DFT results

Q: What does EAM (force field) give for Ni3Pd2PtCo2 (Pmm2)?
A: The K_0 is 183 GPa.

Task: estimate the PBE result for TiS (P6_3mc).
Answer: ⟨v_F⟩ 1.753 10⁵ m/s

Task: estimate the PBE result for PtNi (P2) (+1.6% uniaxial deformation along [001]).
Answer: theoretical band-gap energy 0.00 eV
As measured, unstrained Pt0.5Ni0.5 (alloy, disordered fcc, Fm-3m) has a band gap of 0 eV (a metal, no gap).

Q: What does SevenNet-l3i5 (machine-learned potential) give for K2SeBr6 (Fm-3m) ((001) biaxial strain, ε = +2.25%)?
A: The strain energy is 1.220 meV atom⁻¹ and the average in-plane stress (tensile positive) is 0.238 GPa.

Q: What does PBEsol give for alpha-Zr (P6_3/mmc)?
A: The V/N is 22.5 A^3/atom.
When it is measured, the volume is 23.28 Å³/atom (diffraction).

Q: What does PBE give for Nb2LiNaO6 (R3) ((11-20) biaxial strain, ε = -1.6%)?
A: The electron effective mass is 1.05 m0.

Q: What does rSCAN give for SnSrSe3 (P6_3/mmc)?
A: The DOS within ~0.2 eV of E_F is 0.353 states/eV per atom.

Task: estimate the LDA result for CoHfSi (F-43m) ((110) biaxial strain, ε = -2.25%).
Answer: DOS within ~0.2 eV of E_F 1.705 states/eV per atom, ⟨v_F⟩ 1.632 10⁵ m/s, spin polarisation in the vicinity of the Fermi level -3.95 % and largest atomic spin magnetic moment 0.102 μ_B

Q: What does PBEsol give for Nb2TaAsO10 (Pm) (under an applied pressure of 12 GPa)?
A: The V/N is 12.5 A^3/atom.

Q: What does SevenNet-0 (machine-learned potential) give for CdCaS2O8 (Amm2) (-1.2% uniaxial deformation along [100])?
A: The strain energy is 0.718 meV atom⁻¹ and the uniaxial stress (+ tensile, − compressive) is -1.501 GPa.

Task: estimate the PBEsol result for PtCo (P-6m2) (with the lattice vectors of CoCu).
Answer: DOS within ~0.2 eV of E_F 0.843 states/eV per atom, ⟨v_F⟩ 4.515 10⁵ m/s, spin polarisation in the vicinity of the Fermi level -61.03 % and largest atomic spin magnetic moment 1.754 μ_B
Experiment gives unstrained PtCo (CuAuI type, P4/mmm) an ordered moment of 1.6 μB (for Co, ordered).

Task: estimate the PBE result for α-quartz GeO2 (P3_121) ((0001) biaxial strain, ε = +1.2%).
Answer: strain energy 0.884 meV atom⁻¹ and average in-plane stress (tensile positive) 0.820 GPa

Task: estimate the r²SCAN result for ZrZn4Sb2As2 (P4/mmm).
Answer: theoretical band-gap energy 0.00 eV

Task: estimate the PBE+SOC result for a two-dimensional structure of Sb2Te3.
Answer: ionization energy 4.96 eV

Q: What does PBEsol give for ZrHf2SiO8 (I-4m2) ((001) biaxial strain, ε = +1.5%) (remark: doubtful)?
A: The hole effective mass (harmonic mean over directions) is 4.225 m0.

Q: What does PET-OMAD-S (machine-learned potential) give for Ge3Si3N8 (R3)?
A: The c44 is 101.2 GPa, the Voigt-Reuss-Hill Poisson ratio ν_VRH is 0.279, the Vickers hardness (empirical model) is 17.52 GPa, the aggregate compressional wave velocity V_P is 8.960 km s⁻¹, the polycrystalline transverse sound velocity is 4.964 km s⁻¹ and the Debye temperature derived from elastic moduli is 753.5 K.